According to r2SCAN+rVV10, ordered Na0.5Li1.5ZnI4 in P-4, no. 81 has an atomic volume of 36 Å3/atom. According to r2SCAN meta-GGA, Ca2MgPd3 in R-3m, no. 166 has an atomic volume of 20 Å3/atom. At the r2SCAN+rVV10 level, Sr2SnSe3 in Imm2 shows an atomic volume of 30 Å3/atom. According to r2SCAN+rVV10, HfHCl in R-3m, no. 166 has an atomic volume of 15 Å3/atom. At the r2SCAN meta-GGA level, Tl2Te3 (dithallium tritelluride) in Immm, no. 71 shows an atomic volume of 35 Å3/atom. When Tl2Te3 (Cc) is measured, the volume is 32.91 Å³/atom (diffraction). According to r2SCAN+rVV10, Ga2OSe2 in P-3m1, no. 164 has an atomic volume of 22 Å3/atom. According to r2SCAN+rVV10, OsSbP in Pmn21, no. 31 has an atomic volume of 18 Å3/atom. At the r2SCAN meta-GGA level, Ca2Cu12Al5 in R-3m, no. 166 shows an atomic volume of 14 Å3/atom.